## orthorhombic ZrSnSe4 (Pmn21, #31), 2D sheet, 1 layer
optB88-vdW results
enthalpy of formation: -0.72 eV atom⁻¹

## triclinic NiPdF10 (P-1, #2)
rev-vdW-DF2 results
atomic volume: 12.2 Å³ per atom

## (001) orthorhombic TiNb5Mo6 surface (Immm, #71), 6.8 Å film
HISS results
D(E) averaged from about 0.2 eV below to about 0.2 eV above EF: 0.875 states/eV per atom

## (100) orthorhombic barium cobaltate surface (Cmcm, #63), 8.5 Å film
PBEsol results
computed band-gap energy: 0.00 eV

## YbMgSn (P-62m), (10-10) surface, 13.0 Å film
HSEsol results
WF: 3.17 eV

## Hf2Ta2CN3 (P-3m1)
PBEsol results
D(E) averaged from about 0.4 eV below to about 0.4 eV above EF: 0.308 states/eV per atom

## (010) monoclinic La2Fe2Al2C surface (C2/m, #12), 8.4 Å film
r2SCAN+rVV10 results
WF: 3.69 eV

## (11-20) trigonal MnPbTeO6 surface (P312, #149), 5.1 Å film
r²SCAN results
remark: not the ground state
computed band-gap energy: 1.40 eV

## trigonal AgZnIn (P3m1, #156), point defect Cd_In, 1 in 9
r²SCAN results
unit-cell parameter a: 3.114 angstrom
lattice constant c: 6.745 angstrom
mean distance between the dopant and its 12 nearest neighbours: 3.020 angstrom
lattice volume change on a per-atom basis: -0.717 %

## Mo4NiCuAl10 (Pmmm), neutral Mo-on-Al antisite (next to 8 Al and 4 Mo), 32-atom cell, from the pure elements
PBEsol results
defect formation enthalpy ΔHf: 1.29 eV

## trigonal dititanium nitride (P-31m, #162)
HSE06 results
computed band-gap energy: 0.00 eV

## monoclinic SiGe2Sb3Te9 (Cm, #8)
rev-vdW-DF2 results
atomic volume: 29.8 Å³ per atom

## (110) tetragonal ZrTiPdIn surface (P4mm, #99), 6.4 Å film
PBEsol results
WF: 4.10 eV

## monoclinic In6Ga2TeSe7 (Cm, #8), 2D sheet, 2 layers
r2SCAN+D4+SOC results
computed band-gap energy: 1.43 eV

## orthorhombic La4PdAg3 (Pmm2, #25)
optB88-vdW results
D(E) averaged from about 0.4 eV below to about 0.4 eV above EF: 0.990 states/eV per atom

## Mg2TiO4 (P4122), Sb substituting for Mg (4-fold site), 1 in 8
r²SCAN results
total spin magnetic moment of the cell: 1.001 μ_B
highest spin moment of any atom: 0.425 μ_B

## NiAs-type titanium monosulphide, point defect Cu_Ti, 1 in 18
PBEsol results
substitution energy E_sub: 3.01 eV

## CrAl12, slab model of the (001) surface, about 8 Å thick, with Ga for the outermost Al
PBEsol results
computed band-gap energy: 0.00 eV

## hexagonal Y2CSe (P63/mmc, #194), neutral point defect V_C, 32-atom cell, from the pure elements
HSE06 results
remark: doubtful: it includes the strain energy of another functional's geometry
defect formation enthalpy ΔHf: 1.45 eV

## orthorhombic MnGaB (Cmmm, #65)
PBEsol results
Debye temperature from elastic wave velocities: 603.2 K

## Y3Ag2Al (P-3m1), neutral Al-on-Y antisite (next to 5 Ag, 3 Al and 6 Y), 36-atom cell, from the pure elements
r²SCAN results
defect formation enthalpy ΔHf: 0.75 eV

## TlCoBiCl6 (P312)
r²SCAN results
magnetization M: 0.33 Bohr magnetons per atom

## (11-20) rhombohedral KBiSe2 surface (R3m, #160), 8.4 Å film
HSE06 results
computed band-gap energy: 2.51 eV
lab value: bulk KBiSe2 (R-3m): band gap = 1.09 eV (powder, diffuse reflectance)

## monoclinic Ti3C2O (C2/m, #12), neutral point defect V_Ti (site 2 of 2), 36-atom cell
PBEsol results
D(E) averaged from about 0.4 eV below to about 0.4 eV above EF: 0.295 states/eV per atom